Simulation summary

At the r²SCAN level, RuNi2Cu2 (R-3m) shows a lattice constant a of 2.562 Å, a lattice constant c of 30.61 Å, a density of 9.893 g/cm³, a mean distance to the nearest neighbour of 2.507 Å and a shortest distance between two atoms of 2.499 Å.

At the r²SCAN level, PdTl2Br2Cl4 (I4/mmm) shows a lattice constant a of 7.055 Å, a lattice constant c of 9.965 Å, a density of 5.469 g/cm³, a mean distance to the nearest neighbour of 2.628 Å and a shortest distance between two atoms of 2.328 Å.

According to PBEsol, Pd3Cd4 (Immm) has a density of states within about 0.4 eV of the Fermi level of 0.297 states/eV per atom.

According to HISS, a (001)-oriented surface of Cu2ZrS3 (C2/m) (12.8 Å film) has an ionization potential of 5.60 eV.

At the HSEsol level, the (11-20) surface of V4InGaC2 (P-6m2) (4.4 Å film) shows a work function of 4.28 eV.

According to PBEsol, a neutral missing Ag atom (next to 9 Ag, 2 Ca and 1 Zn) in CaAg11Zn (P-1) (26-atom cell) has a density of states within about 0.4 eV of the Fermi level of 0.314 states/eV per atom.

At the r²SCAN level, BaSiN2 (I-42d) shows a volume of 14.4 Å³ per atom. When BaSiN2 (Cmce) is measured, the volume is 15.09 Å³/atom (150 K, diffraction).

According to SevenNet-l3i5 (machine-learned potential), a (10-10)-oriented surface of YPt2Sn (P6_3/mmc) (3.9 Å film) has a surface energy of 1.60 J/m².

At the HSE06 level, MnPd3 (P6_3/mmc) shows a density of states within about 0.4 eV of the Fermi level of 0.480 states/eV per atom, a spin polarisation near the Fermi level of -49.75 % and a largest spin moment on one atom of 4.469 μB. Experiment gives MnPd3 (long-period Cu3Au-type superlattice, I4/mmm) an ordered moment of 4.1 μB (powder, for Mn, neutron diffraction).

At the PBEsol level, Pb substituting for Mo (site 1 of 4) in TaMo3 (P4/mmm) (1 in 24) (remark: doubtful) shows a substitution energy of 2.92 eV.

According to N12, a (001)-oriented surface of Cr4Ni (Fmmm) (9.9 Å film) (remark: doubtful: it includes the strain energy of another functional's geometry) has a surface energy of 3.47 J/m².

According to PBEsol+DMFT, HfMoGe (Pnma) has a largest lasting moment of a d shell in the paramagnet of 0.046 μB, a largest instantaneous moment of a d shell of 1.727 μB and a mass enhancement of the quasiparticles of 1.064.